TlNO2 in P3121, -1.2% biaxial strain in the (0001) plane by PBEsol -> mean electron mass 0.94 m_e
AgNCO in Pm, no. 6, Pm order with 100% unlike pairs by RPA@r²SCAN -> energy relative to the P21/m order 43.22 meV/atom
Co4CuSe8 in F-43m, no. 216, +1% biaxial strain in the (111) plane by LDA -> calculated band gap 0.00 eV
Ga6NP4As in P3m1, no. 156 by MACE-MPA-0 (machine-learned potential) -> bulk modulus 77 GPa
ordered AgGe0.5Si0.5Te2 in Fmm2, no. 42 by HSE06 -> lattice constant a 8.264 Å, lattice constant b 9.835 Å, lattice constant c 12.17 Å, density 5.552 g/cm³, mean distance to the nearest neighbour 2.631 Å, shortest distance from Te to its first shell of neighbours 2.489 Å
ordered PtS0.2Se1.6Te0.2 in P3m1, no. 156, +0.75% biaxial strain in the (0001) plane by rev-vdW-DF2 -> density of states within about 0.4 eV of the Fermi level 0.309 states/eV per atom, energy relative to the unstrained cell 1.165 meV/atom, mean in-plane stress, positive in tension 1.260 GPa
Ti2Nb2CrN5 in R-3m, no. 166, R-3m order with 14% unlike pairs by r2SCAN -> density of states within about 0.4 eV of the Fermi level 0.417 states/eV per atom, spin polarisation near the Fermi level 2.12 %, largest spin moment on one atom 2.458 μB, energy relative to the R-3m order with 29% unlike pairs 15.26 meV/atom
CaMgZn2Se4 in Imm2, no. 44 by PBEsol -> volume 27.2 Å³/atom
ordered Ga0.625Al0.375As in R3m, no. 160, +1% uniaxial strain along [11-20] by PET-MAD-S 1.6 (machine-learned potential) -> energy relative to the unstrained cell 0.725 meV/atom, uniaxial stress, positive in tension 1.023 GPa
ordered ZnSe0.25Te0.5S0.25 in Cm, no. 8, +1.6% uniaxial strain along [001] by optB88-vdW -> hole mass (harmonic mean over directions) 0.257 m_e, energy relative to the unstrained cell 1.269 meV/atom, uniaxial stress, positive in tension 1.012 GPa
CoPtNi2Si4 in Amm2, Amm2 order with 60% unlike pairs by SG4 -> volume 11.9 Å³/atom
lead iodide (PbI2) in Pnma, no. 62 by WC -> calculated band gap 2.13 eV; vs experiment: PbI2 (hexagonal, P-3m1): band gap = 2.32 eV (298 K)
NaAuC2 in P4/mmm by PBEsol -> volume 18.0 Å³/atom
Pt2CoRu5Al8 in I4/mmm, no. 139, +2% biaxial strain in the (100) plane by PBEsol -> calculated band gap 0.00 eV
Ag5Li3 in P4/mmm, +1% biaxial strain in the (110) plane by r2SCAN -> density of states within about 0.2 eV of the Fermi level 0.323 states/eV per atom, energy relative to the unstrained cell 0.234 meV/atom, mean in-plane stress, positive in tension 0.367 GPa
Rh2MnIn in P4/mmm, no. 123 by r²SCAN+SOC -> net moment 1.16 μB/atom
Ga4AlSb5 in Cm by PET-MAD-S 1.6 (machine-learned potential) -> energy of formation -0.24 eV/atom
C18H10F3NO6S4 in P-1, no. 2, at 1 GPa by HSE06+D3(BJ) (remark: doubtful: the cell isn't fully relaxed) -> volume 10.9 Å³/atom; vs experiment: C18H10F3NO6S4 (P-1) at ambient pressure: volume = 11.74 Å³/atom (300 K, diffraction)
ordered Sn0.25Si0.75 in P-4m2, no. 115 by PBEsol -> energy of formation 0.11 eV/atom
LaFeIrGa2 in I-4m2, no. 119 by PBEsol+DMFT -> largest lasting moment of a d shell in the paramagnet 2.084 μB, largest instantaneous moment of a d shell 2.476 μB
Ca2MgSO6 in Fm-3m by SevenNet-0 (machine-learned potential) -> longitudinal speed of sound in a polycrystal 8.360 km/s, transverse speed of sound in a polycrystal 4.480 km/s, elastic Debye temperature 682.1 K
C3H3BrN2Se3 in P2_1/m, no. 11 by LDA -> volume 15.9 Å³/atom
rhombohedral bismuth telluride by HLE17 -> mean electron mass 0.15 m_e; vs experiment: electron mass = 0.58 m_e (tetradymite, density-of-states)
Zr2W3TiC6 in P4mm, no. 99 by r2SCAN -> lattice constant a 3.166 Å, lattice constant c 13.36 Å, density 10.59 g/cm³, mean distance to the nearest neighbour 2.180 Å, shortest distance from Zr to its first shell of neighbours 2.239 Å, longest distance from Zr to its first shell of neighbours 2.294 Å
CdPb4S3Se2 in I4/mmm, no. 139 by HISS+SOC -> calculated band gap 0.93 eV
Sc3Ga in Pm-3m, no. 221 by LDA -> energy of formation -0.37 eV/atom
Bi8Te3 in R-3m, no. 166 by mBEEF -> energy of formation -0.09 eV/atom
LaScOSe2 in P4/nmm by revTPSS -> energy of formation -2.43 eV/atom
VSn2 in Fddd, no. 70 by rMS-RPBEl -> density of states within about 0.4 eV of the Fermi level 0.659 states/eV per atom
HfMo6P4 in P-6m2, at 6 GPa by r2SCAN -> change in volume -2.351 %
ordered Mg6AgAl0.5Ga0.5 in Cmmm, no. 65, +0.5% biaxial strain in the (001) plane by PBEsol -> lattice constant a 6.453 Å, lattice constant b 15.99 Å, lattice constant c 6.360 Å, density 3.056 g/cm³, mean distance to the nearest neighbour 2.942 Å, shortest distance from Al to its first shell of neighbours 2.896 Å
LaCu2Ga2 in P4/nmm, no. 129 by HSE06 -> volume 18.7 Å³/atom